Computed values

PET-OMAD-S (machine-learned potential) predicts that NbRh2Al [Fm-3m] has a volume per atom of 14.7 Å³/atom. r²SCAN gives Na2Sb2SeS3 [R-3m] a volume per atom of 23.5 Å³/atom. MACE-MPA-0 (machine-learned potential) predicts that ScIn2S4 [Imma] has a volume per atom of 23.7 Å³/atom. r²SCAN+rVV10 predicts that MoSTe [P3m1] has a volume per atom of 21.6 Å³/atom. HSE06+D3(BJ) gives WTiMoS6 [P3m1] a volume per atom of 17.0 Å³/atom. GGA-PBEsol predicts that TiTa2NiSi4 [Pmm2] (pressure: 3 GPa) has a volume per atom of 14.0 Å³/atom. PET-OMAD-S (machine-learned potential) predicts that Cu3AgZn2Si2S8 [C2] has a volume per atom of 18.2 Å³/atom. rSCAN gives FePdMn2N [P4/mmm] (remark: doubtful) a volume per atom of 12.4 Å³/atom. rVV10 gives C6Cl4S6Ru2 [C2/m] (at 2 GPa) a volume per atom of 23.1 Å³/atom. HSE06+D3(BJ) predicts that Zr2TaS5Te [Cm] (biaxial ε∥ = +0.5%, (001) plane) has a volume per atom of 21.6 Å³/atom. GGA-PBEsol predicts that Na4Cd4P2BiSb [Pm] has a volume per atom of 24.7 Å³/atom. PET-OMat-S (machine-learned potential) predicts that Pt5AgP [P4/mmm] has a volume per atom of 15.8 Å³/atom. SevenNet-l3i5 (machine-learned potential) predicts that Ru3Ni5 [Cmmm] has a volume per atom of 12.0 Å³/atom. r²SCAN predicts that Cs3NaTe4 [Immm] (uniaxial strain ε = +1.6% along [001]) has a volume per atom of 50.2 Å³/atom. r²SCAN predicts that CoPtPd2Si5 [P3m1] has a volume per atom of 15.2 Å³/atom. r²SCAN+D3(BJ) gives Pt3Se4Te2 [Cm] (at 6 GPa) a volume per atom of 20.1 Å³/atom. SevenNet-0 (machine-learned potential) gives Ru2Ir3Co [Amm2] (uniaxial strain ε = -2% along [100]) a volume per atom of 13.8 Å³/atom. HSE06 gives KBa2O6I [R-3] a volume per atom of 16.3 Å³/atom. PET-OMat-S (machine-learned potential) gives Zr2CoSb [P21/m] a volume per atom of 19.9 Å³/atom. r²SCAN+D3(BJ) predicts that Br [I4/m] has a volume per atom of 35.4 Å³/atom. Measurements on Br (Cmce) find a volume of 31.89 Å³/atom (5 K, diffraction). HSE06 predicts that HfCo4Ge3 [I4/mmm] (remark: doubtful: it relaxed to a cell whose proportions differ from the given one's by over 8%) has a volume per atom of 13.0 Å³/atom. GGA-PBEsol predicts that MgCd2Hg2Te5 [C2/m] (pressure: 8 GPa) has a volume per atom of 24.2 Å³/atom. r²SCAN predicts that Pt2Pd8MgInGe2 [I4/mmm] (biaxial ε∥ = +2.4%, (001) plane) has a volume per atom of 16.3 Å³/atom. PET-OMat-S+D3(BJ) (machine-learned potential) predicts that C6H10Cl4N4Pt [P-1] (at 0.5 GPa) has a volume per atom of 11.9 Å³/atom. In the lab, C6H10Cl4N4Pt (P-1) at ambient pressure shows a volume of 12.15 Å³/atom (293 K, diffraction).